Simulation summary

MACE-MPA-0 (machine-learned potential) run on TiVRhGa [F-43m] finished: volume = 14.2 Å³ per atom
PET-OMat-S (machine-learned potential) run on Al6PAs5 [P-4m2], at 1 GPa finished: volume = 22.8 Å³ per atom
HSE06 run on Mn-Pd compound MnPd [Cmmm] (remark: not the ground state; doubtful: it relaxed to a cell whose proportions differ from the given one's by over 8%) finished: volume = 15.7 Å³ per atom; vs observed: MnPd (P4/mmm): volume = 14.84 Å³/atom (diffraction)
SevenNet-0 (machine-learned potential) run on Co-Fe-Pd compound Co2FePd5 [I4/mmm] finished: volume = 14.1 Å³ per atom
r²SCAN+SOC run on GePb5C2 [R3m] finished: volume = 25.6 Å³ per atom
vdW-DF3-opt1 run on MoSi5C6 [P3m1] finished: volume = 10.8 Å³ per atom
PBEsol run on ordered Be2Ge0.5Sn0.5 [R-3m] finished: volume = 14.3 Å³ per atom
SCAN+rVV10 run on nickel gallium silicide (Ni2Ga2Si) [P-3m1] finished: volume = 12.7 Å³ per atom